DFT results

## B19 WIr
SevenNet-l3i5 (machine-learned potential) results
volume: 15.2 Å³/atom
expt.: volume = 14.78 Å³/atom (diffraction)

## ScSbTe3 (P3m1)
DFT (LDA) results
ΔEf: -0.49 eV/atom

## tetragonal BaTiO3 (P4mm), +2.4% uniaxial strain along [110], other dimensions held
SevenNet-l3i5 (machine-learned potential) results
elastic strain energy: 6.618 meV atom⁻¹
applied uniaxial stress (σ > 0 for tension): 6.436 GPa

## orthorhombic Ge₂SSe (Pmc2₁)
rev-vdW-DF2 results
ρ_calc: 4.764 g/cc
average distance from each atom to its closest neighbor: 2.486 Å

## cubic Cr₆CdGe (Pm3̄), +1.6% biaxial strain parallel to (001)
MACE-MPA-0 (machine-learned potential) results
volume: 13.1 Å³/atom

## trigonal Co₅Pd (P3̄m1)
DFT-PBE results
net magnetic moment μ: 1.41 μB/atom

## monoclinic W₃NbGeSi₇ (Cm)
DFT-PBEsol results
DOS within ~0.4 eV of EF: 0.223 states/eV per atom

## orthorhombic BaSi (barium monosilicide) (Cmcm), pressurized to 1 GPa
DFT-PBE results
softest optical mode frequency at q = 0 (negative if unstable): 74.90 cm⁻¹

## rhombohedral PbZn₄S₅ (R3m)
DFT-PBEsol results
calculated Eg (direct): 1.254 eV

## trigonal Ge₂SbAsSe₅ (P3m1)
DFT-PBE results
remark: doubtful: the gap is so narrow that the bands may be inverted
CBM effective mass: 0.43 m_e

## rhombohedral Co₃PtSi₄ (R3)
PET-OMat-S (machine-learned potential) results
remark: without LO-TO splitting
highest optical phonon frequency at Γ: 393 cm⁻¹

## hexagonal WS₂ (tungsten(IV) sulfide) (P6₃/mmc), +1.6% biaxial strain parallel to (0001)
GW (G₀W₀@LDA) results
calculated E_gap: 1.33 eV
expt.: unstrained WS2 (P63/mmc): band gap = 1.35 eV (indirect, bulk)